Computed values

| formula | symmetry | system | theory | remark | result | experiment |
|---|---|---|---|---|---|---|
| Ge2SnPbC2 | Pmm2, No. 25 | 2 + 2 superlattice | GGA-PBEsol | doubtful: the cells may differ in a second way, such as a distortion that only some of them made, so their differences needn't come from the stated change | electronic DOS in a window of about ±0.4 eV centered on the Fermi energy 0.306 states/eV per atom | - |
| zinc blende scandium(III) nitride | - | - | LDA | - | K_0 158 GPa | ScN (Fm-3m): bulk modulus = 221 GPa (powder, synchrotron XRD in a diamond anvil cell to 53.9 GPa) |
| ordered Sc0.5In0.5N | P-42_1m, No. 113 | 2 + 2 superlattice | r²SCAN | - | calculated band-gap energy 1.91 eV | - |
| ordered Zr0.5Ti0.5Si0.5Ge0.5 | Pmmm, No. 47 | 1 + 1 superlattice | WC | - | heat of formation -0.57 eV/atom | - |
| AlSiSb | P3m1, No. 156 | - | r²SCAN | - | heat of formation -0.03 eV/atom | - |
| Cu3FeSe4 | P-43m | - | HSE | - | heat of formation -0.28 eV/atom | - |
| rock salt hafnium(III) nitride | - | - | r²SCAN | - | heat of formation -1.88 eV/atom | formation enthalpy = -369.4 kJ/mol (NaCl type) |
| SrZnIn2Pb | I4mm | - | GGA-PBEsol | - | electronic DOS in a window of about ±0.4 eV centered on the Fermi energy 0.358 states/eV per atom; highest Γ-point phonon frequency of the simulation cell 169.7 cm^-1 | - |
| BaCaZrPbO6 | C2/m, No. 12 | 2 + 2 superlattice | GGA-PBEsol | - | conduction-band effective mass 0.51 m_e | - |
| In2Ga2PN2Sb | C2, No. 5 | 1 + 1 superlattice | GGA-PBEsol | - | cell volume per atom 18.9 Å^3/atom | - |
| Ti2In | Cmcm, No. 63 | - | r²SCAN | - | heat of formation -0.21 eV/atom | - |
| A-type lutetium sesquioxide | - | - | GGA-PBEsol | - | heat of formation -3.54 eV/atom | Lu2O3 (Ia-3): formation enthalpy = -1880 kJ/mol |
| MoIr2Ga | P4/mmm, No. 123 | - | MS-B86bl | - | electronic DOS in a window of about ±0.4 eV centered on the Fermi energy 0.409 states/eV per atom | - |
| K6OS2 | P-3m1, No. 164 | - | MACE-MPA-0 (machine-learned potential) | - | cell volume per atom 27.6 Å^3/atom | - |
| AuInGeSe2S2 | P-4 | 2 + 2 superlattice | r²SCAN | doubtful | harmonic mean of the directional hole effective masses 1.082 m_e | - |
| CdZn5S6 | R3, No. 146 | - | PET-OMAD-S (machine-learned potential) | - | cell volume per atom 20.1 Å^3/atom | - |